Calculated properties

DFT (r2SCAN) gives BaSrHfZrO6 [Pmmm] a formation energy from the elements of -3.60 eV/atom.

DFT (LDA) predicts that rock salt GeS has a longitudinal sound velocity v_l (polycrystalline) of 5.712 km/s, an aggregate shear-wave velocity V_S of 3.521 km/s and a θ_D from elastic constants of 437.1 K.

DFT (PBEsol) gives PdAuBi8 [C222] a density of states within about 0.2 eV of the Fermi energy of 0.568 states/eV per atom.

DFT (PBE) predicts that Cd4Zn3Te7 [No. 44] has an a-axis lattice constant of 4.543 Å, a unit-cell edge length b of 32.01 Å, a cell parameter along the c axis of 6.400 Å, a theoretical density of 5.492 g/cm³ and an average nearest-neighbor distance of 2.750 Å.

PET-OMat-S (machine-learned potential) predicts that La2ScAlO6 [No. 148] (+1% strain applied along the [1-100] axis) has an energy difference ΔE with respect to the unstrained lattice of -0.121 meV atom⁻¹ and an axial stress under uniaxial loading (tensile positive) of 2.226 GPa.

MACE-MPA-0+D3(BJ) (machine-learned potential) predicts that YAlS3 [R32] has a bulk modulus of 89 GPa.

DFT (PBEsol) gives zinc blende Si0.5Ge0.5 a Voigt–Reuss–Hill shear modulus of 56.27 GPa, a polycrystalline Young's modulus (Hill) of 137.3 GPa, a C11 of 137.7 GPa, a C12 of 53.57 GPa and a C44 of 68.39 GPa.

DFT (PBEsol) gives BaTiO3 [No. 6] ((001)-plane biaxial strain: +1%) (remark: doubtful) an a-axis lattice constant of 4.008 Å, a cell parameter along the c axis of 4.018 Å, an average nearest-neighbor distance of 2.100 Å, a min. O–1NN distance of 1.848 Å and a distance from O to its farthest first-shell neighbor of 2.012 Å.

GFN1-xTB (tight binding) gives wurtzite AlP [No. 186] a C44 of 30.60 GPa, a Poisson's ratio (Voigt–Reuss–Hill average) of 0.272, a hardness (Vickers, empirical estimate) of 5.583 GPa, a longitudinal sound velocity v_l (polycrystalline) of 7.267 km/s, an aggregate shear-wave velocity V_S of 4.065 km/s and a θ_D from elastic constants of 484.4 K. Measurements on AlP (F-43m) find a Debye temperature of 687 K (300 K). Measurements on AlP (zincblende, F-43m) find a Vickers hardness of 9.4 GPa.

SevenNet-0 (machine-learned potential) gives NbTaCSi [R3m] a C44 of 85.00 GPa, a Poisson's ratio (Voigt–Reuss–Hill average) of 0.357, a longitudinal sound velocity v_l (polycrystalline) of 5.622 km/s, an aggregate shear-wave velocity V_S of 2.652 km/s and a θ_D from elastic constants of 366.6 K.

DFT (PBE) predicts that Cd4Mg2S5Te [P3m1] has a formation energy from the elements of -0.81 eV/atom.

optB86b-vdW predicts that hexagonal close-packed Os has a θ_D from elastic constants of 470.8 K. In the lab, it shows a Debye temperature of 500 K (hexagonal).

DFT (PBEsol) gives BaMg4 [No. 139] (fixed BaAl4 cell) an average nearest-neighbor distance of 2.817 Å and a mean first-shell distance ⟨R⟩ for the Mg site of 2.703 Å.

DFT (LDA) gives Mn2P [No. 189] (FM state) a net magnetization of 1.08 μ_B/atom.

DFT (PBEsol) gives HfN [No. 225] (fixed TiN cell) a density of states within about 0.2 eV of the Fermi energy of 0.238 states/eV per atom, an avg. Fermi velocity v_F of 13.10 10⁵ m/s, a Voigt–Reuss–Hill shear modulus of 275.0 GPa, a polycrystalline Young's modulus (Hill) of 723.4 GPa, a C11 of 1504 GPa and a C12 of 227.1 GPa. Measurements on unstrained HfN (cubic, Fm-3m) find a shear modulus of 202 GPa. Measurements on unstrained HfN (rock salt, Fm-3m) find a Young's modulus of 411 GPa.

Stillinger-Weber (force field) predicts that a 2D sheet of ordered W0.5Mo0.5Se2 (uniaxial strain of +2.4% parallel to the shortest primitive vector) has a softest optical mode frequency at q = 0 (negative if unstable) of 122.0 cm⁻¹.

DFT (r2SCAN) gives HfNbTi2O8 [No. 35] (10 GPa) (remark: doubtful) a density of states within about 0.4 eV of the Fermi energy of 0.288 states/eV per atom and a spin polarization ratio near the Fermi energy of 68.20 %.

DFT (PBEsol) predicts that LaBiAl2O6 [No. 121] (+1.5% [100] uniaxial strain, lateral dimensions fixed) (remark: doubtful) has a hole conductivity effective mass (directional harmonic mean) of 1.323 m_0.

SevenNet-l3i5+D3(BJ) (machine-learned potential) gives ordered Sc0.625Al0.375N [No. 166] a softest optical mode frequency at q = 0 (negative if unstable) of 78.33 cm⁻¹.

DFT (PBE) predicts that RbNaTa2O6 [No. 123] (remark: without LO-TO splitting) has an ω_max(Γ) of 831 cm⁻¹.

rSCAN predicts that rock salt TaC [No. 225] (remark: without LO-TO splitting) has an ω_max(Γ) of 547 cm⁻¹.

r2SCAN+rVV10 predicts that GeSi2C2 [No. 160] (remark: doubtful: it includes the strain energy of another functional's geometry) has a formation energy from the elements of 0.08 eV/atom.

PW91 gives SrAu2 [P6/mmm] an average volume per atom of 26.0 A^3/atom. Experimentally, SrAu2 (Imma) has a volume of 24.15 Å³/atom (diffraction).

DFT (PBE) gives ZrHfN [No. 31] a formation energy from the elements of -1.26 eV/atom.

HSE06+D3(BJ) gives elpasolite Cs2LiYCl6 (1.5 GPa) a calculated E_g of 6.33 eV. When Cs2LiYCl6 (Fm-3m) at ambient pressure is measured, the band gap is 7.5 eV (estimate from optical spectroscopy).

MEAM (force field) predicts that mu-Nb6Fe7 [R-3m] (+1% biaxial strain in the (0001) plane) has an energy difference ΔE with respect to the unstrained lattice of 2.075 meV atom⁻¹ and a direction-averaged in-plane stress σ_ip (positive for tension) of 2.264 GPa.

HSE06@PBE gives GaAlO3 [No. 155] (+3.6% [0001] uniaxial strain, lateral dimensions fixed) a calculated E_g of 5.08 eV. Experiment gives GaAlO3 (alloy, R-3c) a band gap of 6.45 eV (film, XPS energy-loss onset).

PET-OMat-S (machine-learned potential) gives WCu [No. 221] (remark: doubtful: the cell is unstable against strain in DFT) a C11 of 109.0 GPa, a C12 of 279.9 GPa and a C44 of 127.5 GPa.

AM05 gives Ti3Hf3C4Si2 [No. 156] an average volume per atom of 13.0 A^3/atom.

vdW-DF-C09 gives Mg3P2 [No. 164] a m_e* of 0.33 m_0.

DFT (PBE) gives Li6O2ClBr [No. 123] a bulk modulus of 51 GPa.

DFT (r2SCAN) gives cubic CsSnBr3 a Poisson's ratio (Voigt–Reuss–Hill average) of 0.305, a longitudinal sound velocity v_l (polycrystalline) of 2.938 km/s, an aggregate shear-wave velocity V_S of 1.556 km/s and a θ_D from elastic constants of 151.5 K.